Simulation summary

cubic NbRh7 (Fm-3m, no. 225)
functional: GFN1-xTB (tight binding)
min. optical phonon freq. at Γ (imag. as negative): 106.1 cm^-1

HfSn2S6 (R-3), at 1 GPa
functional: LDA
calculated band gap E_g: 0.3 eV

tetragonal CaIr2SiP (I4mm, no. 107), keeping the CaCo2SiP lattice
functional: PBEsol
ab-plane electron-phonon resistivity at 300 K: 18.80 μΩ·cm
phonon-limited resistivity along the c axis at 300 K: 8.855 μΩ·cm
total EPC strength λ: 0.316
electron mean free path at 300 K: 12.29 nm

cubic CuV2O4 (Fd-3m, no. 227)
functional: TASK
remark: not the ground state
DOS within ~0.4 eV of E_F: 0.667 states/eV per atom
spin polarization near the Fermi level: 99.99 %
largest atomic spin magnetic moment: 1.771 μB

gallium mononitride (GaN), +2.4% [11-20] uniaxial strain, lateral dimensions fixed
functional: GW (G₀W₀@PBEsol)
remark: doubtful: the result may have an error that comes from the set-up or the analysis
calculated band gap E_g: 2.8 eV
measured: unstrained GaN (P63mc): band gap 3.44 eV (direct)

hexagonal NbRuB (P-62m, no. 189)
functional: r2SCAN
DOS within ~0.2 eV of E_F: 0.608 states/eV per atom

epsilon1-tricopper germanide, (001) in-plane biaxial strain of +1.5%, no out-of-plane cell relaxation
functional: PBEsol+D3(BJ)
calculated band gap E_g: 0.0 eV

cubic Mg4InNbO8 (F-43m, no. 216)
functional: r2SCAN
orientationally averaged effective hole mass (harmonic average): 1.042 m_e

tetragonal Sr3Sc2O6 (I4/mmm, no. 139), +2.4% isotropic strain within the (001) plane
functional: PBEsol
remark: doubtful: two programs disagree under PBEsol
strain energy E_s: 12.01 meV atom⁻¹

GdTaO4 (P2/c), +4.5% shear strain between [010] and [100]
functional: PBEsol
largest atomic spin magnetic moment: 6.869 μB
strain energy E_s: 5.608 meV atom⁻¹
shearing stress (τ): 3.199 GPa

monoclinic indium(II) telluride (InTe) (Cm, no. 8)
functional: rVV10
volume per atom: 37 Å3/atom
measured: InTe (Fm-3m): volume 29.22 Å³/atom (diffraction)

monoclinic Ag2Ga2S3Te (C2, no. 5), -0.75% isotropic strain within the (010) plane
functional: HSE06
volume per atom: 24 Å3/atom